Computed values

PBE run on FeCo3Si4 (R3) finished: density of states within about 0.2 eV of the Fermi level = 0.624 states/eV per atom, spin polarisation near the Fermi level = -53.76 %, largest spin moment on one atom = 0.460 μB
PBE run on Nb2PbS6, freestanding sheet (remark: doubtful) finished: density of states within about 0.2 eV of the Fermi level = 0.279 states/eV per atom
r2SCAN run on PbGe (R3m) finished: density of states within about 0.2 eV of the Fermi level = 0.206 states/eV per atom
WC run on Li2CrTe2 (P-4m2) finished: density of states within about 0.2 eV of the Fermi level = 0.406 states/eV per atom, spin polarisation near the Fermi level = 100 %, largest spin moment on one atom = 3.589 μB
revPBE run on WNbMoTaN4 (Pmm2) finished: density of states within about 0.2 eV of the Fermi level = 0.400 states/eV per atom
revPBE run on LiAg3 (Cmmm) (remark: doubtful: it relaxed to a cell whose proportions differ from the given one's by over 8%) finished: density of states within about 0.2 eV of the Fermi level = 0.308 states/eV per atom, mean Fermi velocity = 10.39 10⁵ m/s
SCAN run on Al2RhTi (Pmc2_1) finished: density of states within about 0.2 eV of the Fermi level = 0.800 states/eV per atom
WC run on In (I4/mmm), at 3 GPa finished: density of states within about 0.2 eV of the Fermi level = 0.423 states/eV per atom, mean Fermi velocity = 15.72 10⁵ m/s, Drude plasma energy (mean over directions) = 11.26 eV, Drude plasma energy (in the basal plane) = 11.45 eV, Drude plasma energy (along c) = 10.88 eV, resistivity times mean free path, ρλ (mean over directions) = 6.594 10⁻¹⁶ Ω m²; vs measured: In (I4/mmm) at ambient pressure: plasma energy 10.9 eV (unrestricted Drude plus two-Lorentz fit)
PW91 run on Cu2NF (P-4m2) finished: density of states within about 0.2 eV of the Fermi level = 0.323 states/eV per atom, mean Fermi velocity = 3.529 10⁵ m/s
LDA (VWN) run on InHg (R-3m), biaxially strained by -2.4% in the (0001) plane finished: density of states within about 0.2 eV of the Fermi level = 0.396 states/eV per atom, mean Fermi velocity = 12.76 10⁵ m/s
MS2 run on WP2 (C2/m) finished: density of states within about 0.2 eV of the Fermi level = 0.267 states/eV per atom
r2SCAN run on NiPd3Ge4 (Pm) finished: density of states within about 0.2 eV of the Fermi level = 0.262 states/eV per atom
AM05 run on WVN2 (Imm2) finished: density of states within about 0.2 eV of the Fermi level = 0.491 states/eV per atom, mean Fermi velocity = 4.105 10⁵ m/s
PBE run on PdCoSi2 (P2_1), biaxially strained by +3% in the (100) plane finished: density of states within about 0.2 eV of the Fermi level = 0.433 states/eV per atom, energy relative to the unstrained cell = 13.74 meV/atom, mean in-plane stress, positive in tension = 5.532 GPa
rSCAN run on PtPdSi2 (Pmn2_1), biaxially strained by +1% in the (001) plane finished: density of states within about 0.2 eV of the Fermi level = 0.241 states/eV per atom
PBEsol run on Ni5PtFeMn (Immm), uniaxial strain ε = -1% along [001] finished: density of states within about 0.2 eV of the Fermi level = 0.802 states/eV per atom, spin polarisation near the Fermi level = -31.67 %, largest spin moment on one atom = 3.233 μB, energy relative to the unstrained cell = 0.712 meV/atom, uniaxial stress, positive in tension = -1.833 GPa
r2SCAN run on HgPtSi (F-43m) finished: density of states within about 0.2 eV of the Fermi level = 0.472 states/eV per atom, mean Fermi velocity = 8.701 10⁵ m/s
PBEsol run on fluorite-type Al2Cu finished: density of states within about 0.2 eV of the Fermi level = 0.281 states/eV per atom, mean Fermi velocity = 11.44 10⁵ m/s, shear modulus (Hill average) = 59.03 GPa, Young's modulus (Hill average) = 148.8 GPa, elastic constant C11 = 170.9 GPa, elastic constant C12 = 69.94 GPa; vs measured: Al2Cu (I4/mcm): shear modulus 41.4 GPa (4.2 K, ultrasonic pulse-echo), Young's modulus 103 GPa
PBE run on hcp Fe finished: density of states within about 0.2 eV of the Fermi level = 1.188 states/eV per atom, mean Fermi velocity = 3.749 10⁵ m/s
r2SCAN run on CoPSe3 (R-3) finished: density of states within about 0.2 eV of the Fermi level = 0.355 states/eV per atom
r2SCAN run on CuCa2O2Br2, freestanding sheet, in-plane strain: +1.6%, biaxial finished: density of states within about 0.2 eV of the Fermi level = 0.128 states/eV per atom, energy relative to the unstrained cell = 5.969 meV/atom, mean in-plane stress, positive in tension = 2.725 N/m
PBE run on rock-salt LaS (Fm-3m), under 3 GPa pressure finished: density of states within about 0.2 eV of the Fermi level = 0.559 states/eV per atom, mean Fermi velocity = 7.061 10⁵ m/s, Drude plasma energy (mean over directions) = 5.855 eV, resistivity times mean free path, ρλ (mean over directions) = 11.01 10⁻¹⁶ Ω m²
r2SCAN run on NbTaC2 (P4/mmm), uniaxial strain ε = +0.75% along [110] finished: density of states within about 0.2 eV of the Fermi level = 0.323 states/eV per atom, mean Fermi velocity = 8.983 10⁵ m/s, energy relative to the unstrained cell = 0.970 meV/atom, uniaxial stress, positive in tension = 3.939 GPa
WC run on NbTiPb2O6 (P4/mmm) finished: density of states within about 0.2 eV of the Fermi level = 0.239 states/eV per atom